* LiAgO (space group P-42m), neutral vacancy on the O sublattice (next to 2 Ag and 2 Li), 24-atom simulation cell: r2SCAN meta-GGA theoretical largest gap near EF 1.550 eV, theoretical gap between the highest occupied and lowest unoccupied levels 1.550 eV
* rucklidgeite (PbBi2Te4): vdW-DF-C09 theoretical largest gap near EF 0.482 eV, theoretical gap between the highest occupied and lowest unoccupied levels 0.482 eV; vs experiment: band gap 0.23 eV (an indirect gap, at 17 K, by angle-resolved photoemission, on a single crystal)
* Zr3Si3N8 (space group R3), neutral N vacancy (next to 3 Si), 28-atom cell: r2SCAN meta-GGA theoretical largest gap near EF 1.266 eV, theoretical gap between the highest occupied and lowest unoccupied levels 0.000 eV
* ordered Al0.5In1.5S3 (space group R3), Sn dopant on an Al site, 1 of 4 replaced: PBE+D3(BJ) (remark: doubtful: the moment doesn't fit the electron count, so bands are partly filled on this k-mesh) theoretical largest gap near EF 0.609 eV, theoretical gap between the highest occupied and lowest unoccupied levels 0.000 eV
* Ga3Al9O16N2 (space group P1), close dopant pair: r²SCAN+D3(BJ) theoretical largest gap near EF 2.631 eV, theoretical gap between the highest occupied and lowest unoccupied levels 0.886 eV
* α-Si3N4: HSE06 hybrid DFT theoretical largest gap near EF 6.065 eV, theoretical gap between the highest occupied and lowest unoccupied levels 6.065 eV; vs experiment: optical gap 5.6 eV (powder, diffuse reflectance edge)
* SnSi4C5 (space group P3m1), Ga substituting for Si (site 3 of 4), 1 in 12: GFN1-xTB (tight binding) theoretical largest gap near EF 1.868 eV, theoretical gap between the highest occupied and lowest unoccupied levels 0.000 eV
* ordered Ga0.5Al0.5N (space group P3m1): PBE0@PBE theoretical largest gap near EF 4.409 eV, theoretical gap between the highest occupied and lowest unoccupied levels 4.409 eV
* InAl5Sb6 (space group C222), neutral H in an interstitial position, 24-atom simulation cell: PBE+D3(BJ) theoretical largest gap near EF 0.893 eV, theoretical gap between the highest occupied and lowest unoccupied levels 0.000 eV
* ZrSiO4 (space group F-43m): DFT-LDA theoretical largest gap near EF 4.887 eV, theoretical gap between the highest occupied and lowest unoccupied levels 4.887 eV; vs experiment: ZrSiO4 (I41/amd): band gap 7.1 eV (estimate from synchrotron-excited luminescence spectra)
* orthorhombic tridymite (SiO2) (space group C2221), B dopant on a Si site, 1 of 12 replaced: HSE06 hybrid DFT theoretical largest gap near EF 6.133 eV, theoretical gap between the highest occupied and lowest unoccupied levels 0.915 eV, M_tot per cell 1 μB, maximum local spin moment 0.254 μB; vs experiment: undoped SiO2 (quartz, P3121): band gap 9.0 eV (approximate)
* Cu2InGaO4 (space group P-3m1), neutral Ga vacancy, 32-atom cell: B3LYP theoretical largest gap near EF 0.556 eV, theoretical gap between the highest occupied and lowest unoccupied levels 0.000 eV, M_tot per cell 3 μB, maximum local spin moment 0.248 μB